We ran DFT-r2SCAN on L21 TiCo$_{2}$Ge (-1% biaxial strain in the (110) plane) and found that its density ρ is 8.206 g/cm³, its nearest-neighbor distance averaged over all atoms is 2.487 Å, its minimum first-shell distance around Ge is 2.487 Å, its longest Ge bond length in the first coordination shell is 2.518 Å and its relative change in the (110) interplanar spacing is 0.697 %.
We ran DFT-r2SCAN on Mo$_{3}$N (space group P-6m2, #187) and found that its density ρ is 9.602 g/cm³, its nearest-neighbor distance averaged over all atoms is 2.330 Å, its a is 2.842 Å, its c is 7.462 Å and its avg. 1NN shell distance (Mo site) is 2.616 Å.
When ordered In$_{0.125}$Ga$_{0.875}$As (space group R3m, #160) is calculated with DFT-r2SCAN, the density ρ is 5.322 g/cm³, the nearest-neighbor distance averaged over all atoms is 2.461 Å, the a is 4.045 Å, the c is 79.44 Å and the average of the 4 shortest interatomic distances from the As site is 2.480 Å.
We ran DFT-PBEsol on Dy$_{4}$Ni$_{4}$BiSb$_{3}$ (space group P-43m, #215) and found that its density ρ is 9.699 g/cm³, its nearest-neighbor distance averaged over all atoms is 2.710 Å, its a is 6.298 Å and its average of the 8 shortest interatomic distances from the Ni site is 2.727 Å.
When Yb$_{2}$Ag$_{3}$RuSi$_{4}$ (space group C222, #21) is calculated with DFT-r2SCAN, the density ρ is 8.229 g/cm³, the nearest-neighbor distance averaged over all atoms is 2.547 Å, the a is 5.846 Å, the lattice constant b is 10.44 Å, the c is 5.839 Å and the average bond length from Ru to its 4 closest atoms is 2.402 Å.
When Hf$_{2}$NbAl (space group P4/mmm, #123) is calculated with DFT-r2SCAN, the density ρ is 10.27 g/cm³, the nearest-neighbor distance averaged over all atoms is 2.965 Å, the a is 4.413 Å, the c is 3.960 Å and the average of the 12 shortest interatomic distances from the Nb site is 3.017 Å.
We ran DFT-HSE06 on Rb$_{4}$Li$_{2}$BiSb (space group Amm2, #38) and found that its density ρ is 3.508 g/cm³, its nearest-neighbor distance averaged over all atoms is 3.228 Å, its a is 6.570 Å, its lattice constant b is 11.17 Å, its c is 8.853 Å and its average bond length from Bi to its 2 closest atoms is 2.749 Å.
When ZnSc2GeN4 (space group I-4) is calculated with DFT-HSE06, the density ρ is 4.586 g/cm³, the nearest-neighbor distance averaged over all atoms is 1.955 Å, the a is 4.685 Å, the c is 9.368 Å and the average of the 4 shortest interatomic distances from the Ge site is 1.878 Å.
We ran DFT-r2SCAN on ordered Mg$_{0.5}$Cd$_{0.5}$S (space group P-4m2, #115) and found that its density ρ is 3.477 g/cm³, its nearest-neighbor distance averaged over all atoms is 2.476 Å, its average bond length from Mg to its 4 closest atoms is 2.454 Å and its average bond length from Cd to its 4 closest atoms is 2.542 Å.
We ran r2SCAN+D3(BJ) on NbS$_{2}$Cl$_{2}$ (space group C2/m, #12) and found that its density ρ is 3.501 g/cm³, its nearest-neighbor distance averaged over all atoms is 2.327 Å, its a is 6.256 Å, its lattice constant b is 11.10 Å, its c is 6.664 Å and its conventional unit cell angle β is 110.9 degrees. As measured, it has a density of 3.45 g/cm³ (monoclinic, X-ray density) and a = 6.278, b = 11.091, c = 6.693 Å (crystal structure determination, on the paper's own axes).
When Sr$_{2}$ZrSnO$_{6}$ (space group C2/m, #12) is calculated with DFT-r2SCAN, the density ρ is 5.877 g/cm³, the nearest-neighbor distance averaged over all atoms is 2.153 Å, the a is 9.970 Å, the lattice constant b is 5.773 Å, the c is 5.799 Å and the conventional unit cell angle β is 125.4 degrees.
We ran DFT-r2SCAN on Li$_{2}$BaSrSb$_{2}$ (space group P-3m1, #164) and found that its density ρ is 4.437 g/cm³, its nearest-neighbor distance averaged over all atoms is 3.053 Å, its a is 4.866 Å, its c is 8.804 Å and its average of the 3 shortest interatomic distances from the Sb site is 2.811 Å.
When VWMo$_{2}$Si$_{8}$ (space group P4/mmm, #123) is calculated with DFT-r2SCAN, the density ρ is 6.838 g/cm³, the nearest-neighbor distance averaged over all atoms is 2.564 Å, the a is 3.183 Å, the c is 15.61 Å and the average of the 10 shortest interatomic distances from the V site is 2.566 Å.
When ZrZn$_{2}$Si (space group P4/mmm, #123) is calculated with DFT-r2SCAN, the density ρ is 6.585 g/cm³, the nearest-neighbor distance averaged over all atoms is 2.764 Å, the a is 3.908 Å, the c is 4.128 Å and the average of the 12 shortest interatomic distances from the Zr site is 2.816 Å.
We ran DFT-r2SCAN on PtRh$_{3}$ (space group Pmm2, #25) and found that its density ρ is 14.75 g/cm³, its nearest-neighbor distance averaged over all atoms is 2.700 Å, its a is 2.713 Å, its lattice constant b is 4.448 Å, its c is 4.700 Å and its average of the 12 shortest interatomic distances from the Rh site is 2.716 Å.
We ran DFT-PBEsol on Ti$_{2}$NbCu$_{3}$ (space group P-6m2, #187) and found that its density ρ is 7.415 g/cm³, its nearest-neighbor distance averaged over all atoms is 2.683 Å, its a is 2.683 Å, its c is 13.63 Å and its average of the 12 shortest interatomic distances from the Cu site is 2.716 Å.
When CaCu$_{5}$ (space group F-43m, #216) is calculated with DFT-r2SCAN, the density ρ is 6.937 g/cm³, the nearest-neighbor distance averaged over all atoms is 2.601 Å, the a is 6.997 Å and the average of the 16 shortest interatomic distances from the Ca site is 2.935 Å.
We ran DFT-PBEsol on NaVTe$_{3}$ (space group C222$_{1}$, #20) and found that its density ρ is 5.483 g/cm³, its nearest-neighbor distance averaged over all atoms is 2.716 Å, its a is 7.227 Å, its lattice constant b is 12.89 Å, its c is 5.938 Å and its average of the 12 shortest interatomic distances from the Na site is 3.651 Å.
We ran DFT-r2SCAN on Sc$_{2}$OSeF$_{2}$ (space group R-3m, #166) and found that its density ρ is 4.668 g/cm³, its nearest-neighbor distance averaged over all atoms is 2.231 Å, its a is 3.683 Å, its c is 40.50 Å and its avg. 1NN shell distance (Sc site) is 2.202 Å.
When NbNiGe (space group P-62m, #189) is calculated with DFT-r2SCAN, the density ρ is 8.741 g/cm³, the nearest-neighbor distance averaged over all atoms is 2.486 Å, the a is 6.287 Å, the c is 3.733 Å and the d$_{min}$(Ni–any atom) is 2.410 Å.
When RbLi2Sb (space group Amm2, orthorhombic) is calculated with DFT-PBEsol, the density ρ is 3.020 g/cm³, the nearest-neighbor distance averaged over all atoms is 2.831 Å, the a is 6.240 Å, the lattice constant b is 4.745 Å, the c is 8.212 Å and the average of the 2 shortest interatomic distances from the Rb site is 3.120 Å.
When Cs$_{2}$Sr$_{2}$BiAs (space group P4mm, #99) is calculated with DFT-r2SCAN, the density ρ is 4.363 g/cm³, the nearest-neighbor distance averaged over all atoms is 3.412 Å, the a is 5.623 Å, the c is 8.726 Å and the average of the 4 shortest interatomic distances from the Bi site is 3.369 Å.
When MgCu2Al3 (space group P4/mmm) is calculated with DFT-r2SCAN, the density ρ is 4.338 g/cm³, the nearest-neighbor distance averaged over all atoms is 2.629 Å, the a is 2.820 Å, the c is 11.18 Å and the average of the 8 shortest interatomic distances from the Cu site is 2.592 Å.
We ran DFT-r2SCAN on B$_{5}$N$_{3}$Sb$_{2}$ (space group Imm2, #44) and found that its density ρ is 5.084 g/cm³, its nearest-neighbor distance averaged over all atoms is 1.719 Å, its a is 2.780 Å, its lattice constant b is 21.33 Å, its c is 3.740 Å and its average of the 4 shortest interatomic distances from the Sb site is 2.480 Å.